{"compound": "Li2CdO2", "space_group": "P-3m1", "method": "DFT-HSE06", "computed least direct gap [eV]": 3.89}
{"compound": "CaB2C2", "space_group": "I4/mcm", "method": "DFT-HSE06", "computed least direct gap [eV]": 1.66, "density [g/cm³]": 2.70, "energy above competing phases [meV/atom]": -61}
{"compound": "Cl", "space_group": "Cmce", "method": "DFT-HSE06", "computed least direct gap [eV]": 3.69}
{"compound": "SrHfO3", "space_group": "R-3c", "method": "r²SCAN0", "computed least direct gap [eV]": 6.96, "computed band gap with spin-orbit coupling [eV]": 6.87, "density [g/cm³]": 7.70, "energy above competing phases [meV/atom]": -45, "experiment": "SrHfO3 (Pnma): band gap 6.1 eV (film, spectroscopic ellipsometry); SrHfO3 (cubic perovskite, Pm-3m): band gap 6.1 eV; SrHfO3 (orthorhombic perovskite, Pnma): density 7.6 g/cm³"}